Simulation summary

compound	space group	case	functional	remark	result	experiment
Ba3ZrO5	Cm, #8	-	hybrid DFT (HSE06)	-	volume 18.3 Å3/atom	-
Ti2NbRh3As3	Imm2, #44	-	DFT (r2SCAN)	-	maximum atomic magnetic moment μ_max 0.29 μ_B; μ_0M_s 0.07 T; abs((N_↑ − N_↓)/(N_↑ + N_↓)) at EF 85 %; energy by which FM order is favored over the best competing order 7.1 meV per magnetic atom	-
HgMnTeO6	P312, #149	-	r²SCAN+U	-	volumetric mass density 7.17 g/cm³; ΔE vs. competing phases -42 meV per atom	-
Er7Si2Po2	Imm2	element: F	DFT (r2SCAN)	4f levels left out	mean fluorine binding energy at interstitial sites 5.88 eV; volume expansion upon F insertion 2.5 %; inserted F per f.u. 2; energy above competing phases after full F insertion 71 meV per atom; mean binding energy of the F atoms taken up on filling 5.88 eV	-
Ba3In2O6	I4/mmm, #139	-	hybrid DFT (HSE06)	-	theoretical bandgap energy 2.10 eV	band gap = 2.8 eV (tetragonal, powder)
SrAgBi2	I4/mmm	-	r²SCAN+rVV10	-	formation energy per atom -0.49 eV per atom	-
RbIrF7	P312	-	DFT (r2SCAN)	-	volumetric mass density 4.60 g/cm³; ΔE vs. competing phases 10 meV per atom; E_coh per atom 3.46 eV per atom; density of states at the Fermi energy 0.25 per eV per atom	-
AlGeTe	P-3m1, #164	-	r²SCAN+rVV10	-	total magnetic moment per atom 0.00 μB per atom	-